We ran LDA on hexagonal BN (biaxially strained by +2.4% in the (0001) plane) and found that its energy relative to the unstrained structure is 33.50 meV per atom and its half-trace of the in-plane stress tensor (compression negative) is 24.13 GPa.
When AsGaIn3N3 [P3m1, No. 156] (biaxially strained by -1% in the (11-20) plane) is calculated with GFN1-xTB (tight binding) (remark: without LO-TO splitting), the top zone-centre optical mode is 456 cm-1.
We ran PBEsol on A15 SiV3 [Pm-3n, No. 223] and found that its cell volume per atom is 12.6 Å³/atom. In the lab, SiV3 (Pm-3n) shows a volume of 13.24 Å³/atom (diffraction).
We ran rev-vdW-DF2 on a sheet of HgSiS3 and found that its electronic density of states at the Fermi level N(E_F) is 0.355 states/eV per atom.
We ran PBEsol on BiSr [Cmcm, No. 63] and found that its cell volume per atom is 35.8 Å³/atom.
When MgO2Zn [R3m, No. 160] (biaxially strained by +3% in the (0001) plane) is calculated with GW (G₀W₀@PBE), the calculated smallest direct gap is 3.083 eV. When MgO2Zn (alloy, P63mc) is measured, the band gap is 4.5 eV (film).
We ran SevenNet-0 (machine-learned potential) on NaNbWO6 [R3] and found that its lowest ω_opt(Γ) (< 0 if imaginary) is 38.71 cm-1.
When GeO8Si2Sn [Pm, No. 6] (P = 7.5 GPa) is calculated with B3LYP, the calculated smallest direct gap is 4.541 eV.
When CV2 [Fd-3m, No. 227] is calculated with r2SCAN (remark: doubtful: the cell is unstable against strain in DFT), the stiffness matrix element C11 is 75.88 GPa, the stiffness matrix element C12 is 287.1 GPa and the stiffness matrix element C44 is 42.47 GPa.
When Bi [P4/nmm, No. 129] (P = 3 GPa) is calculated with LDA, the near-Fermi-level density of states (DOS, window half-width ≈ 0.2 eV) is 0.525 states/eV per atom and the avg. Fermi velocity v_F is 14.29 10⁵ m/s.
We ran HSE06@PBE on a free-standing 2D crystal of BiInSeTe2 (remark: doubtful) and found that its valence band maximum below the vacuum level is 5.91 eV.
When Cd2MgSe3 [P3m1, No. 156] is calculated with r2SCANh, the calculated band gap is 2.13 eV.